DFT results

crystal, symmetry, case, method, remark, result, measured
GaBiSb2Se6, "P1, no. 1", periodic 1/1 multilayer, PBE, -, hole mass (harmonic mean over directions) 0.979 m_e, -
Al3PAs2, "I-4m2, no. 119", -, PBE+D3, -, hole mass (harmonic mean over directions) 0.266 m_e, -
Cs2Ca2Br3Cl3, P-6m2, 1 + 1 superlattice, PBE, doubtful, hole mass (harmonic mean over directions) 1.769 m_e, -
ZrSnS3Te, P21, 4 + 4 superlattice, PBEsol, doubtful, hole mass (harmonic mean over directions) 2.414 m_e, -
ordered W0.5Mo0.5SeS, "P-6m2, no. 187", periodic 2/2 multilayer, LDA, -, hole mass (harmonic mean over directions) 0.770 m_e; highest zone-centre vibration of the computed cell 429.1 cm⁻¹, -
RbLiS, "P4/nmm, no. 129", -, PBEsol, -, hole mass (harmonic mean over directions) 1.044 m_e, -
Zn3Cd3S2Se2Te2, "Pc, no. 7", periodic 2/2 multilayer, vdW-DF-cx, -, hole mass (harmonic mean over directions) 0.211 m_e, -
ordered Ga0.5Al0.5Sb0.5As0.5, "Cm, no. 8", periodic 2/2 multilayer, PBE, -, hole mass (harmonic mean over directions) 0.129 m_e, -
hexagonal InGaO3, -, -, PBEsol, -, hole mass (harmonic mean over directions) 1.596 m_e, -
ordered Al0.5Ga0.5P0.5As0.25Sb0.25, "C2, no. 5", periodic 1/1 multilayer, PBEsol, -, hole mass (harmonic mean over directions) 0.222 m_e, -
SrMgZnN2, P2/m, 1 + 1 superlattice, PBE, -, hole mass (harmonic mean over directions) 0.357 m_e, -
tungsten disulphide, "P6_3/mmc, no. 194", -, PBE+D3(BJ), -, hole mass (harmonic mean over directions) 0.632 m_e, "WS2 (single layer, P63/mmc): hole mass = 0.39 m_e (monolayer, film, 300 K, parabolic fit of ARPES bands)"
NaAgCl2, "P4/mmm, no. 123", periodic 3/3 multilayer, PBE, -, hole mass (harmonic mean over directions) 0.812 m_e, -
CaSrSi, "Pnma, no. 62", -, PBE, -, hole mass (harmonic mean over directions) 0.352 m_e, -
InGaPAs, Pmm2, 1 + 1 superlattice, PBEsol+D3(BJ), -, hole mass (harmonic mean over directions) 0.088 m_e; shear modulus (Hill average) 37.05 GPa; Young's modulus (Hill average) 94.89 GPa; Poisson's ratio (Hill average) 0.281; Vickers hardness (empirical estimate) 5.595 GPa; longitudinal speed of sound in a polycrystal 4.895 km/s, -
TiSi2C3, "P6_3mc, no. 186", -, PBEsol+SOC, -, hole mass (harmonic mean over directions) 0.791 m_e, -
Zn2Cd2S2TeSe, P-421m, 2 + 2 superlattice, PBEsol, -, hole mass (harmonic mean over directions) 0.215 m_e, -
TiNiSi, "F-43m, no. 216", -, PBEsol, -, hole mass (harmonic mean over directions) 1.154 m_e, -
ferroelectric LiNbO3, R3c, -, PBE, doubtful, hole mass (harmonic mean over directions) 1.908 m_e, -
Ge2N2O, "Cmc2_1, no. 36", -, r²SCAN, -, hole mass (harmonic mean over directions) 1.488 m_e, -
MgLa2O4, "I4/mmm, no. 139", -, PBEsol, -, hole mass (harmonic mean over directions) 1.749 m_e, -
Na2Ag2TeSe, P4/nmm, 2 + 2 superlattice, MS2, -, hole mass (harmonic mean over directions) 0.207 m_e, -
Al2LaSbO6, "P4/mmm, no. 123", periodic 1/1 multilayer, PBEsol, doubtful, hole mass (harmonic mean over directions) 1.122 m_e, -
LiBiTiSnO6, "R3, no. 146", periodic 1/1 multilayer, LDA, -, hole mass (harmonic mean over directions) 1.386 m_e, -